Computed values

1. monoclinic Pd1 Pt2 Sb1 Te1 [P2₁/m], lattice fixed to that of PdPt₂AsTe: r2SCAN meta-GGA average nearest-neighbour interatomic distance 2.571 Å, ⟨d⟩ from the Sb site to its 7 NNs 2.744 Å
2. trigonal In8 Mn3 Nb1 [P3m1], at p = 10 GPa: SOGGA total magnetic moment per atom 0.91 Bohr magnetons per atom
3. Y3CoGaS7 [P63], spins ferromagnetic: r2SCAN meta-GGA maximum local spin moment 2.427 μ_B
4. SrMg2Hg2 [I4/mmm]: HSE06 hybrid DFT E_f -0.39 eV/atom
5. Fe2Ru9Cu [P4/mmm], -0.75% biaxial strain in the (001) plane: DFT (PBEsol) a-axis length 3.677 Å, cell length c 11.23 Å, calculated density 11.87 g/cc, average nearest-neighbour interatomic distance 2.579 Å, shortest bond length from Ru to its first coordination sphere 2.559 Å, largest Ru–ligand distance in the first coordination shell 2.667 Å
6. triclinic C₁₂H₁₂N₂Te₂ [P1̄]: PET-OMAD-S+D3(BJ) (machine-learned potential) volume per atom 10.6 Å3/atom; vs measured: volume 11.63 Å³/atom (93 K, diffraction)
7. Cs5AuO2Se [P4/mmm]: r2SCAN meta-GGA E_f -1.20 eV/atom
8. tetragonal ordered Hf₀.₇₅Zr₀.₂₅O₂ [P4̄m2], (001) in-plane biaxial strain of -3%: DFT (PBEsol) hole conductivity effective mass (directional harmonic mean) 1.102 mₑ, energy relative to the unstrained structure 39.80 meV atom⁻¹, average of the two in-plane principal stresses (tension taken as positive) -19.91 GPa
9. tetragonal ordered Co₂Ge₀.₅Si₀.₅ [P4/mmm], lattice fixed to that of Pt₄GeSi: DFT (PBEsol) total magnetic moment per atom 0.58 Bohr magnetons per atom
10. orthorhombic C1 Nd1 P1 Ru2 [Cmcm]: r2SCAN meta-GGA total magnetic moment per atom 0.62 Bohr magnetons per atom
11. hexagonal zinc sulphide [P6₃/mmc]: r2SCAN meta-GGA energy relative to wurtzite 337.5 meV atom⁻¹
12. GdH3 [P63/mmc], +1% biaxial strain in the (0001) plane: DFT (PBEsol) lattice strain Δd/d0 of the (0001) planes -0.212 %